Simulation summary

Ta4InC2As (P-6m2) by PBEsol (remark: without LO-TO splitting) -> highest-frequency Γ mode without LO–TO splitting 664 cm-1
ordered MnS0.25Se0.75 (#38) by PET-OMat-S (machine-learned potential) (remark: not the ground state; without LO-TO splitting) -> highest-frequency Γ mode without LO–TO splitting 264 cm-1
ScBiTe (P4/nmm) by PET-OMAD-S (machine-learned potential) (remark: without LO-TO splitting) -> highest-frequency Γ mode without LO–TO splitting 201 cm-1
Cl (Cmce), at 3 GPa by vdW-DF-cx (remark: without LO-TO splitting) -> highest-frequency Γ mode without LO–TO splitting 431 cm-1 [measured: Cl (Cmce) at ambient pressure: highest zone-centre phonon = 540 cm⁻¹ (15 K, Raman spectroscopy)]
ordered W0.5Mo0.5O2 (#38) by rev-vdW-DF2 (remark: without LO-TO splitting) -> highest-frequency Γ mode without LO–TO splitting 707 cm-1
RuNiPtTi (#216) by MACE-MPA-0 (machine-learned potential) (remark: without LO-TO splitting) -> highest-frequency Γ mode without LO–TO splitting 161 cm-1
Nb3Ru4Pt (#139) by PBEsol (remark: without LO-TO splitting) -> highest-frequency Γ mode without LO–TO splitting 256 cm-1
Ag2VCl5Br (I4mm) by PET-OMat-S (machine-learned potential) (remark: without LO-TO splitting) -> highest-frequency Γ mode without LO–TO splitting 384 cm-1
Nb8Pt (#69) by MACE-MPA-0 (machine-learned potential) (remark: without LO-TO splitting) -> highest-frequency Γ mode without LO–TO splitting 211 cm-1
ordered SrS0.2Se0.8 (#71) by SevenNet-0 (machine-learned potential) (remark: without LO-TO splitting) -> highest-frequency Γ mode without LO–TO splitting 208 cm-1
CdScAlS2Te2 (C2) by PET-OMat-S (machine-learned potential) (remark: without LO-TO splitting) -> highest-frequency Γ mode without LO–TO splitting 402 cm-1
Ti2PtPdGa2 (#187) by SevenNet-l3i5 (machine-learned potential) (remark: without LO-TO splitting) -> highest-frequency Γ mode without LO–TO splitting 223 cm-1
PdNi2Ag2In (#156) by SevenNet-l3i5 (machine-learned potential) (remark: without LO-TO splitting) -> highest-frequency Γ mode without LO–TO splitting 185 cm-1
ZrNiSi (#186) by PET-OMat-S (machine-learned potential) (remark: without LO-TO splitting) -> highest-frequency Γ mode without LO–TO splitting 349 cm-1
C8H28F10N4O2Ti2 (#14) by MACE-MPA-0 (machine-learned potential) (remark: not the ground state; doubtful: it relaxed to a cell whose proportions differ from the given one's by over 8%; without LO-TO splitting) -> highest-frequency Γ mode without LO–TO splitting 3607 cm-1
YCuSTe (#14) by PET-OMat-S (machine-learned potential) (remark: without LO-TO splitting) -> highest-frequency Γ mode without LO–TO splitting 288 cm-1
InAlO3 (R3c), -1.5% biaxial strain in the (0001) plane by PBEsol (remark: without LO-TO splitting) -> highest-frequency Γ mode without LO–TO splitting 696 cm-1
CoPt2Ni5 (#139) by PET-OMat-S (machine-learned potential) (remark: without LO-TO splitting) -> highest-frequency Γ mode without LO–TO splitting 264 cm-1
Ti2Nb4Ni9 (P-1) by PBEsol (remark: without LO-TO splitting) -> highest-frequency Γ mode without LO–TO splitting 278 cm-1
MoCo7 (P-6m2) by EAM (force field) (remark: without LO-TO splitting) -> highest-frequency Γ mode without LO–TO splitting 306 cm-1
Cu3NbO4 (#121) by MACE-MPA-0+D3(BJ) (machine-learned potential) (remark: without LO-TO splitting) -> highest-frequency Γ mode without LO–TO splitting 704 cm-1
FeIr4Ni4 (I4/mmm) by PET-OMat-S (machine-learned potential) (remark: without LO-TO splitting) -> highest-frequency Γ mode without LO–TO splitting 234 cm-1
Sb2Ga2NAs3 (#156) by SevenNet-0 (machine-learned potential) (remark: without LO-TO splitting) -> highest-frequency Γ mode without LO–TO splitting 299 cm-1
Nb4Cu3 (#191) by PET-MAD-S 1.6 (machine-learned potential) (remark: without LO-TO splitting) -> highest-frequency Γ mode without LO–TO splitting 301 cm-1